Computed values

compound & space group & experiment & method & result \\
\hline
wurtz-stannite Cu$_2$MgSiS$_4$ & - & volume 18.83 Å³/atom (293 K, diffraction) & optB86b-vdW & volume 18.8 Å³ per atom \\
scandium trichloride & R-3, rhombohedral & volume 26.11 Å³/atom (293 K, diffraction) & r²SCAN0 & volume 27.3 Å³ per atom \\
pyrope (Mg$_3$Al$_2$Si$_3$O$_{12}$) & - & band gap 8.7 eV (pyrope, 300 K, normal-incidence specular reflectance) & PBEsol & calculated energy gap 5.05 eV \\
osmium & P6$_3$/mmc, hexagonal & C33 819.9 GPa (single crystal, 300 K), C44 259.2 GPa (single crystal, 300 K), C66 268 GPa (single crystal) & optB88-vdW & elastic stiffness coefficient c$_{33}$ 803 GPa; elastic stiffness coefficient c$_{44}$ 245 GPa; elastic stiffness coefficient c$_{66}$ 246 GPa \\